DFT results

| Formula | Space group | System | Functional | Remark | Calculated VBM–CBM gap [eV] | experiment |
|---|---|---|---|---|---|---|
| Ga7PAs6 | I-4m2 | on the lattice of Ga7PSb6 | HSE06 | - | 0.00 | - |
| TaAgCo2 | P4/mmm | on the lattice of TaAgAl2 | PBEsol | - | 0.00 | - |
| tetragonal YCuOTe | P4/nmm, tetragonal | - | CAM-B3LYP | - | 4.92 | - |
| triclinic copper selenite (CuSeO3) | P-1, triclinic | at 6 GPa | evGW0@r2SCAN | not the ground state | 3.55 | CuSeO3 (phase not stated) at ambient pressure: band gap = 3.9 eV |
| Si3Ge2Sn | I-4m2 | -1.2% uniaxial strain along [001] | revM06 | - | 1.84 | - |
| orthorhombic Fe2Co4NiPtB4 | Amm2, orthorhombic | - | HSE06 | - | 0.00 | - |
| monoclinic ordered Ga0.25Al0.75N | C2/m, monoclinic | - | HSE12 | - | 5.09 | Ga0.25Al0.75N (alloy, P63mc): band gap = 5.2 eV (film, doped, 295 K, photoluminescence) |
| SiGe | P-6m2 | +3.6% shear strain between [0001] and [11-20] | DD-r2SCANH | - | 0.83 | Si0.5Ge0.5 (alloy, amorphous): optical gap = 1.45 eV (film, hydrogenated a-Si,Ge:H, about 50 at.% Ge, glow discharge, Tauc plot) |
| cubic intermetallic Co7Au | Fm-3m, cubic | - | LDA (VWN) | - | 0.00 | - |
| rhombohedral Ti2NSb | R3m, rhombohedral | - | HSE12 | - | 0.00 | - |
| tetragonal PtZnGe4N4 | P4_2/mcm, tetragonal | - | HSE06 | - | 2.52 | - |
| tetragonal scandium magnesium silicide Sc2MgSi2 | P4/mbm, tetragonal | - | HSEsol | - | 0.00 | - |
| trigonal magnesium lead tin sulfide MgPb3Sn2S6 | P3m1, trigonal | - | r2SCANh | - | 0.48 | - |
| tetragonal strontium iridium hydride Sr2IrH5 | I4mm, tetragonal | +1.2% uniaxial strain along [001] | mBEEF | - | 0.92 | - |
| orthorhombic intermetallic AuCu | Pmmn, orthorhombic | - | r2SCAN+SOC | doubtful: it relaxed to a cell whose proportions differ from the given one's by over 8% | 0.00 | - |
| tetragonal intermetallic Zr2AgCd | P4/mmm, tetragonal | - | AM05 | - | 0.00 | - |
| tetragonal vanadium digermanide (VGe2) | I4/mmm, tetragonal | +1.8% shear strain between [001] and [110] | PBEsol | - | 0.00 | - |
| hexagonal K2Be2PAs | P-6m2, hexagonal | - | DD-RSH-CAM | - | 1.91 | - |
| epsilon-iron | - | - | HSE06 | - | 0.00 | Fe (Im-3m): band gap = 0 eV (a metal, no gap) |
| Al2Co | P4/mmm | - | r²SCAN | - | 0.00 | - |
| AuCuCl6 | R-3 | - | PBEsol | doubtful: the gap is so narrow that the bands may be crossed or inverted | 0.13 | - |
| monoclinic Ba2CdB2O6 | C2/m, monoclinic | +3% uniaxial strain along [010], other dimensions held | GW (G₀W₀@HSE06) | - | 5.79 | - |
| hexagonal hafnium zirconium vanadium nitride HfZrVN3 | P6_3mc, hexagonal | - | HSE06 | - | 0.00 | - |
| tetragonal magnesium tin selenide Mg3SnSe4 | P4/mmm, tetragonal | on the lattice of Mg3SnS4 | TASK | - | 0.00 | - |